Calculated properties

DFT (LDA) run on TiCoGe (P-62m, hexagonal) (remark: doubtful: it includes the strain energy of another functional's geometry) finished: ΔHf = -0.70 eV/atom
rev-vdW-DF2 run on ordered W0.5Mo0.5STe, freestanding sheet finished: E_vac − E_CBM = 3.87 eV
WC run on natroxalate (NaCO2), [010] axis strained by +1%, remaining dimensions unchanged finished: calculated band gap = 3.26 eV
r2SCAN+SOC run on AuC6 (P6/mmm, hexagonal), under an applied pressure of 6 GPa finished: mean atomic volume = 11.1 Å3/atom
MACE-MPA-0+D3(BJ) (machine-learned potential) run on CuPt-ordered GaP0.5As0.5, [11-20] axis strained uniaxially by +0.5% finished: mean atomic volume = 21.6 Å3/atom
DFT (LDA) run on CoCl2, freestanding sheet, biaxial strain ε∥ = +2.4% finished: work function Φ = 5.98 eV
PBE+D3(BJ) run on PbSi5C6 (P31m) finished: mean atomic volume = 11.4 Å3/atom
DFT (r2SCAN) run on Pb3SeTe2 (P-3m1) finished: mean atomic volume = 33.0 Å3/atom
DFT (LDA) run on HfTi2VO8 (P2, monoclinic), [010] axis strained uniaxially by -2% finished: longest V–neighbour distance in the first coordination sphere = 1.930 Å, mean transverse normal strain = 0.883 %
DFT (LDA) run on ThIr2 (Fd-3m, cubic) finished: electronic DOS in a window of about ±0.2 eV centered on the Fermi energy = 0.930 states/eV per atom
DFT (PBEsol) run on AlYO3 (P3m1, trigonal), under an applied pressure of 6 GPa (remark: without LO-TO splitting) finished: top zone-centre optical mode = 719 1/cm
PBE+D3(BJ) run on HfCl4 (P2/c, monoclinic), [001] axis strained uniaxially by -0.5% finished: cell length a = 6.280 Å, lattice constant b = 7.358 Å, cell parameter along the c axis = 6.145 Å, theoretical density = 3.951 g/cc, ⟨dNN⟩ = 2.383 Å, minimum distance from Cl to its nearest neighbors = 2.317 Å [measured: HfCl4 (P2/c): a = 6.327, b = 7.377, c = 6.2 Å (diffraction, on the paper's own axes); unstrained HfCl4 (P2/c): density = 3.9 g/cm³]
MACE-MPA-0 (machine-learned potential) run on ordered Zr0.5Ti0.5Si (P21/m, monoclinic) finished: mean atomic volume = 16.3 Å3/atom
rVV10 run on ordered Sn0.125Ge0.875Se (Cm, monoclinic) finished: cell length a = 9.006 Å, lattice constant b = 7.971 Å, cell parameter along the c axis = 11.38 Å, theoretical density = 5.119 g/cc, ⟨dNN⟩ = 2.625 Å, β (conventional cell) = 90.20 °
rigid-ion Morse (force field) run on SnSiO4 (Pmma), at 3 GPa finished: mean atomic volume = 21.7 Å3/atom
DFT (r2SCAN) run on Th3Tl5 (Cmcm, orthorhombic) finished: mean atomic volume = 28.5 Å3/atom
DFT (PBE) run on La2NiLiSb4 (P-4m2, tetragonal) finished: mean atomic volume = 25.2 Å3/atom
DFT (PBE) run on ordered YSc0.5Ga0.5N2 (I4/mmm, tetragonal) (remark: without LO-TO splitting) finished: top zone-centre optical mode = 545 1/cm
PET-OMat-S (machine-learned potential) run on RuCuTi2 (P4/mmm, tetragonal) finished: modulus of rigidity (Hill average) = 60.07 GPa, VRH Young's modulus = 159.9 GPa, elastic stiffness constant C11 = 265.1 GPa, elastic stiffness constant C12 = 109.4 GPa, elastic stiffness constant C13 = 128.0 GPa, elastic stiffness constant C33 = 180.1 GPa
DFT (r2SCAN) run on GeHfO4 (P312, trigonal) finished: calculated band gap = 5.06 eV
DFT (PBEsol) run on GaAl2 (P-3m1, trigonal), +2.4% (0001) biaxial strain (remark: doubtful: the k-mesh, or the interpolation on it, may be too coarse) finished: avg. in-plane stress (+ = tension) = 2.151 GPa
HSE06@PBE run on InGaO3 (I4/mcm, tetragonal), under an applied pressure of 2.5 GPa finished: calculated band gap = 1.86 eV [measured: InGaO3 (β-Ga2O3 type, C2/m) at ambient pressure: band gap = 3.3 eV (approximate)]
HSE06@PBE run on LaLuAl2O6 (I-42m, tetragonal), under an applied pressure of 12 GPa finished: calculated band gap = 5.66 eV
DFT (r2SCAN) run on GeSc2Se2Te2 (I-4m2, tetragonal), +0.8% (001) biaxial strain finished: mean atomic volume = 27.0 Å3/atom